Computed values

| Formula | Space group | Functional | Result | measured |
|---|---|---|---|---|
| orthorhombic CuGaAl2 | Cmcm, no. 63 | r²SCAN+rVV10 | mean density of states in a window of roughly ±0.2 eV centred on EF 0.336 states/eV per atom | - |
| MnB | Cmcm | r2SCAN meta-GGA | lattice constant a 2.970 Å; unit-cell edge length b 7.624 Å; c 2.946 Å; ρ_calc 6.546 g cm⁻³; mean nearest-neighbour distance 1.987 Å | a = 3.01, b = 7.639, c = 2.942 Å (single crystal, single-crystal X-ray diffraction, on the paper's own axes); MnB (Pnma): density 6.2 g/cm³ (288 K) |